{"formula": "Al₁₂Co₂Sr₁₃", "sg": "C2/m, monoclinic", "xc": "PBE", "formation energy from the elements [eV per atom]": -0.12}
{"formula": "VNiNa₂O₄", "sg": "Imma, orthorhombic", "xc": "PBE+U", "calculated Eg sampled on the k-grid (possibly larger than the full-zone gap, set to 0 when less than 0.1 eV) [eV]": 1.81}
{"formula": "Sc₂O₂Se", "sg": "I4/mmm, tetragonal", "case": "under 6 GPa pressure", "xc": "PBEsol", "a [Å]": 3.537, "c-axis lattice parameter [Å]": 10.99, "density ρ [g cm⁻³]": 4.854, "⟨dNN⟩ [Å]": 2.242, "minimum first-shell distance around Sc [Å]": 2.043, "longest Sc–neighbour distance in the first coordination sphere [Å]": 2.043}
{"formula": "Co₃RhFe₄", "sg": "P4/mmm, tetragonal", "case": "under 9 GPa pressure", "xc": "PBEsol", "a [Å]": 3.963, "c-axis lattice parameter [Å]": 5.660, "density ρ [g cm⁻³]": 9.398, "⟨dNN⟩ [Å]": 2.418, "minimum first-shell distance around Fe [Å]": 2.400, "longest Fe–neighbour distance in the first coordination sphere [Å]": 2.952}
{"formula": "SnTiCaBaO₆", "sg": "I4̄, tetragonal", "xc": "SevenNet-0 (machine-learned potential)", "remark": "without LO-TO splitting", "highest phonon wavenumber at q = 0 (without LO–TO splitting) [1/cm]": 747}
{"formula": "TeMoN₂Br₂", "sg": "P6̄m2, hexagonal", "xc": "LDA", "remark": "doubtful", "electronic DOS in a window of about ±0.2 eV centered on the Fermi energy [states/eV per atom]": 0.483, "maximum atom-resolved spin moment [μB]": 0.001}
{"formula": "trigonal Se", "sg": "P3121", "case": "+2% biaxial strain in the (0001) plane", "xc": "LAK", "directional harmonic mean hole mass ⟨1/mh*⟩⁻¹ [m_e]": 0.459, "observed": "unstrained Se (trigonal, P3121): hole mass = 1.4 m_e (density-of-states)"}
{"formula": "zinc-blende ZnS", "sg": "F-43m", "case": "+2.4% uniaxial strain along [111]", "xc": "WC", "mean atomic volume [A^3/atom]": 19.5, "observed": "unstrained ZnS (F-43m): volume = 19.84 Å³/atom (diffraction)"}
{"formula": "Sr₂KAsI₂", "sg": "P6̄m2, hexagonal", "xc": "HSE06@PBE", "calculated band gap Eg [eV]": 1.69}
{"formula": "AlInSb₂", "sg": "P4̄m2, tetragonal", "case": "uniaxial ε_[001] = +2.4%, ε⊥ = 0", "xc": "PET-MAD-S 1.6+D3(BJ) (machine-learned potential)", "remark": "without LO-TO splitting", "highest phonon wavenumber at q = 0 (without LO–TO splitting) [1/cm]": 308}
{"formula": "CdBaSbF", "sg": "P4/nmm, tetragonal", "xc": "PET-MAD-S 1.6 (machine-learned potential)", "mean atomic volume [A^3/atom]": 25.9, "observed": "volume = 25.53 Å³/atom (200 K, diffraction)"}
{"formula": "RbCl", "sg": "P63/mmc", "xc": "PBEsol", "Hill-averaged shear modulus GH [GPa]": 3.40, "aggregate Young's modulus Y (VRH) [GPa]": 9.35, "observed": "RbCl (NaCl structure, Fm-3m): Young's modulus = 19.73 GPa (polycrystal, 298 K, Voigt-Reuss-Hill average of single-crystal constants, from single-crystal elastic constants); RbCl (rock salt, Fm-3m): shear modulus = 7.75 GPa (298 K, Hill average of single-crystal elastic constants, ultrasonic pulse)"}
{"formula": "ZrHfS₄", "sg": "P2/m, monoclinic", "xc": "PBE+D3(BJ)", "a [Å]": 5.735, "lattice parameter b [Å]": 3.617, "c-axis lattice parameter [Å]": 6.262, "density ρ [g cm⁻³]": 5.087, "⟨dNN⟩ [Å]": 2.539, "β (conventional cell) [degrees]": 90.03}
{"formula": "Sc3Al2N5", "sg": "R-3m", "case": "+3% shear strain between [1-100] and [0001]", "xc": "PET-OMat-S (machine-learned potential)", "strain-induced change in total energy [meV per atom]": 3.637, "shear stress σs [GPa]": 3.836}
{"formula": "Ga₃ScO₆", "sg": "Cm, monoclinic", "case": "ε_biax = +1.6% in the (001) plane", "xc": "PBEsol", "strain-induced change in total energy [meV per atom]": 3.133, "average in-plane stress (tensile positive) [GPa]": 2.941}
{"formula": "Cu₂Ir", "sg": "I4/mmm, tetragonal", "xc": "MACE-MPA-0 (machine-learned potential)", "wavenumber of the lowest-lying optical phonon at the Brillouin zone centre (negative if imaginary) [1/cm]": 106.8}
{"formula": "In₂SeS", "sg": "R3m, rhombohedral", "case": "-1.5% uniaxial strain parallel to [0001]", "xc": "r2SCAN+D3(BJ)", "calculated Eg^dir [eV]": 0.752}
{"formula": "Cr₂S₃", "sg": "R3̄, rhombohedral", "case": "+1.6% uniaxial strain parallel to [0001]", "xc": "LDA", "total magnetic moment per atom [μB per atom]": 0.00}
{"formula": "Nb₃MoO₈", "sg": "Cm, monoclinic", "case": "under 6 GPa pressure", "xc": "LDA", "electronic DOS in a window of about ±0.4 eV centered on the Fermi energy [states/eV per atom]": 0.207}
{"formula": "NiHfSi₂", "sg": "Pmma, orthorhombic", "case": "under 3 GPa pressure", "xc": "optB88-vdW", "electronic DOS in a window of about ±0.2 eV centered on the Fermi energy [states/eV per atom]": 0.438}
{"formula": "CoPdOS", "sg": "R3m, rhombohedral", "case": "ε_biax = -2% in the (112̄0) plane", "xc": "PBE", "remark": "doubtful", "electronic DOS in a window of about ±0.2 eV centered on the Fermi energy [states/eV per atom]": 0.336}
{"formula": "SnPdCu₂", "sg": "Fm3̄m, cubic", "xc": "PBEsol", "density ρ [g cm⁻³]": 10.10, "⟨dNN⟩ [Å]": 2.659, "a [Å]": 6.141, "⟨dNN⟩ (Pd site, 8-fold coordination) [Å]": 2.659}
{"formula": "GaCuSi", "sg": "P4/nmm, tetragonal", "case": "ε_biax = -1.5% in the (001) plane", "xc": "LDA", "electronic DOS in a window of about ±0.2 eV centered on the Fermi energy [states/eV per atom]": 0.270, "average in-plane stress (tensile positive) [GPa]": -1.076}
{"formula": "CuAl2-type NiTa₂", "xc": "LDA", "remark": "doubtful: it includes the strain energy of another functional's geometry", "formation energy from the elements [eV per atom]": -0.21}
{"formula": "AgScSTe", "sg": "Pmm2, orthorhombic", "xc": "AM05", "formation energy from the elements [eV per atom]": -0.91}
{"formula": "Si8C5Ge3", "sg": "Cm", "case": "+1.2% uniaxial strain along [001]", "xc": "r2SCAN", "a [Å]": 22.87, "lattice parameter b [Å]": 3.310, "c-axis lattice parameter [Å]": 6.024, "density ρ [g cm⁻³]": 3.787, "⟨dNN⟩ [Å]": 1.990, "minimum first-shell distance around Ge [Å]": 2.253}
{"formula": "RuS₂", "sg": "Pa3̄, cubic", "case": "in the FeS₂ lattice", "xc": "PBEsol", "remark": "doubtful", "directional harmonic mean hole mass ⟨1/mh*⟩⁻¹ [m_e]": 0.799}
{"formula": "BaC₂", "sg": "P6/mmm, hexagonal", "xc": "r2SCAN", "remark": "doubtful", "formation energy from the elements [eV per atom]": 1.23, "observed": "BaC2 (I4/mmm): formation enthalpy = -17.7 kcal/mol (298 K)"}
{"formula": "HfSnC2O8", "sg": "I-4m2", "case": "at 1.5 GPa", "xc": "PBE0@PBE", "calculated band gap Eg [eV]": 6.01}
{"formula": "Rb3Ge3Br2ClI6", "sg": "Cm", "xc": "PBE", "directional harmonic mean hole mass ⟨1/mh*⟩⁻¹ [m_e]": 0.050}
{"formula": "NiNa₂O₂", "sg": "Immm, orthorhombic", "case": "+1% uniaxial strain parallel to [100]", "xc": "PBEsol", "a [Å]": 2.859, "lattice parameter b [Å]": 4.561, "c-axis lattice parameter [Å]": 9.368, "density ρ [g cm⁻³]": 3.715, "⟨dNN⟩ [Å]": 2.053, "minimum first-shell distance around Ni [Å]": 1.880}
{"formula": "VLiNCl", "sg": "P6̄m2, hexagonal", "xc": "PBEsol", "formation energy from the elements [eV per atom]": -0.77}